{"formula": "Ta2Te3S", "case": "sheet", "xc": "LDA", "density of states N(E) averaged over approximately EF ± 0.4 eV [states/eV per atom]": 0.656}
{"formula": "orthorhombic Sn2SiGeO8", "sg": "Imm2, #44", "xc": "HSE06@PBE", "calculated bandgap [eV]": 3.16}
{"formula": "tetragonal AlGaIn2Sb4", "sg": "P-4m2, #115", "xc": "PBEsol", "Hill-averaged shear modulus GH [GPa]": 23.92, "modulus of elasticity (Hill average) [GPa]": 61.25, "elastic tensor component C11 [GPa]": 82.28, "elastic tensor component C12 [GPa]": 22.48, "elastic tensor component C13 [GPa]": 35.36}
{"formula": "SnSi2", "sg": "Imma", "xc": "PBEsol", "E_form [eV per atom]": 0.13}
{"formula": "trigonal W4S7Te", "sg": "P3m1, #156", "case": "neutral tungsten-site vacancy (site 3 of 4), 36-site supercell, all Δμ = 0 relative to the elemental phases", "xc": "rev-vdW-DF2", "remark": "doubtful: it includes the strain energy of another functional's geometry", "energy of formation [eV]": 6.09}
{"formula": "zinc-blende InN", "xc": "HSE06", "calculated bandgap [eV]": 0.53, "measured": "band gap 0.61 eV (zincblende, direct)"}
{"formula": "Al3Ta", "case": "(100) film, thickness ~8 Å, Ga replacing the outermost Al atoms", "xc": "PBE", "mean nearest-neighbour distance [Å]": 2.724, "geometric thickness (center to center of the outermost atoms) [Å]": 6.061, "distance from a substituent to the closest unsubstituted atom of the slab [Å]": 2.731}
{"formula": "BaTiO3", "sg": "Amm2", "case": "neutral O vacancy (next to 1 Ti), 30-atom cell", "xc": "PBE", "remark": "doubtful: the moment doesn't fit the electron count, so bands are partly filled on this k-mesh", "calculated maximum gap around the Fermi energy [eV]": 2.123, "calculated energy gap between occupied and unoccupied states [eV]": 0.000, "measured": "undoped BaTiO3 (P4mm): band gap 3.2 eV"}
{"formula": "monoclinic Ge3SnSi2N8", "sg": "C2, #5", "xc": "MACE-MPA-0 (machine-learned potential)", "Hill-averaged shear modulus GH [GPa]": 88.43, "modulus of elasticity (Hill average) [GPa]": 228.8, "highest Γ-point phonon frequency of the simulation cell [cm⁻¹]": 857.0, "ΔH_mix relative to Ge3Si3N8 (C2) and Ge3Sn3N8 (C2) [meV atom⁻¹]": 10.28}
{"formula": "BaCdSbF", "sg": "P4/nmm", "case": "(100) surface, 7.0 Å film", "xc": "PBE", "mean nearest-neighbour distance [Å]": 2.718, "slab thickness d between the centres of the outermost atoms [Å]": 5.223}
{"formula": "orthorhombic AlW2Mo", "sg": "Imm2, #44", "xc": "r2SCAN+rVV10", "remark": "doubtful: it includes the strain energy of another functional's geometry", "ΔH_mix relative to Mo3Al (Immm) and W3Al (Immm) [meV atom⁻¹]": 8.582}
{"formula": "(11-20)-oriented rhombohedral Pb2STe surface", "sg": "R-3m, #166", "case": "d_slab = 8.7 Å", "xc": "LDA", "conduction band minimum below the vacuum level [eV]": 3.83}
{"formula": "SnCdO3", "case": "(0001) film, film thickness ~15 Å, plane indexed on the ordered lattice, Sr replacing the outermost Cd atoms", "xc": "WC", "calculated direct band gap [eV]": 1.678}
{"formula": "hexagonal WHfN2", "sg": "P-6m2, #187", "case": "neutral tungsten-site vacancy, 36-site supercell, all Δμ = 0 relative to the elemental phases", "xc": "PBE", "energy of formation [eV]": -0.77}
{"formula": "TaWCN", "sg": "Pmm2", "case": "neutral N-on-C antisite, 32-atom cell, from the pure elements", "xc": "r2SCAN", "remark": "doubtful: it includes the strain energy of another functional's geometry", "energy of formation [eV]": -0.92}
{"formula": "trigonal Nb2C", "sg": "P-3m1, #164", "case": "boron-for-carbon substitution, substituted fraction x = 1/9", "xc": "PET-MAD-S 1.6 (machine-learned potential)", "substitution energy [eV]": 0.39}
{"formula": "zircon-type ScPO4", "sg": "I41/amd", "xc": "HSEsol", "calculated bandgap [eV]": 6.57, "measured": "optical gap 7.0 eV (single crystal, excitonic)"}
{"formula": "rhombohedral GeSb2Te4", "sg": "R3m, #160", "case": "sheet, 1-layer slab", "xc": "optB88-vdW", "remark": "doubtful", "conduction band minimum below the vacuum level [eV]": 4.44}
{"formula": "rhombohedral GaIn2AlO6", "sg": "R3, #146", "xc": "LAK", "remark": "doubtful", "hole effective mass (harmonic mean over directions) [m_e]": 1.701}
{"formula": "trigonal AlGa3N4", "sg": "P3m1, #156", "case": "oxygen-for-nitrogen substitution (site 3 of 4), substituted fraction x = 1/16", "xc": "MACE-MPA-0 (machine-learned potential)", "substitution energy [eV]": -1.81}
{"formula": "(1 1 0)-oriented body-centered cubic Au surface", "case": "d_slab = 11.7 Å", "xc": "PBE", "mean nearest-neighbour distance [Å]": 2.853, "slab thickness d between the centres of the outermost atoms [Å]": 9.332, "minimum atomic pair distance r_min [Å]": 2.847}
{"formula": "(1 1 0)-oriented tetragonal Mo4Ti surface", "sg": "I4/m, #87", "case": "d_slab = 10.0 Å", "xc": "PBE", "surface energy σ [J m⁻²]": 3.12}
{"formula": "tetragonal NbTaP2O10", "sg": "P4mm, #99", "xc": "SevenNet-l3i5+D3(BJ) (machine-learned potential)", "S-wave velocity of the polycrystalline material [km/s]": 3.570, "elastic Debye temperature θD [K]": 514.4}
{"formula": "tetragonal Bi2O2Se", "sg": "I4/mmm, #139", "case": "neutral bismuth-site vacancy, 25-site supercell, all Δμ = 0 relative to the elemental phases", "xc": "r2SCAN", "energy of formation [eV]": 4.46}
{"formula": "Nb2W2Te3Se5", "case": "sheet", "xc": "HSE03", "remark": "doubtful: the step to a band edge, which was taken from another method's bands, may not hold here", "calculated bandgap [eV]": 0.18}
{"formula": "TiCuAl2", "sg": "P4/mmm", "xc": "PBEsol", "a [Å]": 2.852, "unit cell dimension c [Å]": 7.054}
{"formula": "Al5InN6", "sg": "P31m", "xc": "LAK", "calculated bandgap [eV]": 3.87}
{"formula": "CoAl", "sg": "R-3m", "xc": "r2SCAN", "net magnetic moment μ [Bohr magnetons per atom]": 0.54}
{"formula": "trigonal Al2NbTi3C2", "sg": "P3m1, #156", "xc": "PBE", "E_form [eV per atom]": -0.72}
{"formula": "(1 1 0)-oriented InP surface", "case": "d_slab = 12.5 Å", "xc": "PBEsol", "calculated direct band gap [eV]": 1.060, "measured": "bulk InP (F-43m): band gap 1.35 eV (300 K)"}
{"formula": "(0 1 0)-oriented monoclinic TiHfSi2 surface", "sg": "P21/m, #11", "case": "d_slab = 3.7 Å", "xc": "LDA", "surface energy σ [J m⁻²]": 2.26}
{"formula": "trigonal ScAuSSe", "sg": "P3m1, #156", "case": "sheet, 2-layer slab", "xc": "HSE06", "remark": "doubtful", "ionization energy [eV]": 5.46}